First-principles data

- AgAl3Te5 in #4: DFT-r2SCAN V/N 31.5 Å³/atom
- Mn3Ir in #194: DFT-r2SCAN V/N 14.1 Å³/atom
- 2H-molybdenum sulfide selenide in #186: r2SCAN+D4 V/N 19.4 Å³/atom
- iron silicon sulfide in #227, NM calculation: DFT-r2SCAN V/N 15.2 Å³/atom [measured: Fe2SiS4 (Pnma): volume = 18.54 Å³/atom (diffraction)]
- Ti3Cu in #221: DFT-r2SCAN V/N 15.6 Å³/atom [measured: Ti3Cu (P4/mmm): volume = 15.53 Å³/atom (diffraction)]
- Rb2Mn3Se4 in #8: DFT-r2SCAN V/N 27.5 Å³/atom
- AgNbCl6 in #148: r2SCAN+rVV10 V/N 23.9 Å³/atom
- potassium perrhenate in #63: r2SCAN+rVV10 V/N 17.6 Å³/atom [measured: KReO4 (I41): volume = 16.84 Å³/atom (diffraction)]
- (SCl2)(POCl3) in #11: r2SCAN+D4 V/N 28.2 Å³/atom
- AcMgPTe in P21/c: DFT-r2SCAN V/N 29.4 Å³/atom
- BiAuS2 in #15: r2SCAN+rVV10 V/N 25.0 Å³/atom
- LiNiB in #14: DFT-r2SCAN V/N 10.5 Å³/atom
- Ag3Au2In5Se10 in #5: r2SCAN+rVV10 V/N 27.1 Å³/atom
- LiNb4S8 in #160: DFT-r2SCAN V/N 19.5 Å³/atom
- AgSbTeO6 in #149: DFT-r2SCAN V/N 13.8 Å³/atom
- La2UN3 in #71: DFT-r2SCAN V/N 16.9 Å³/atom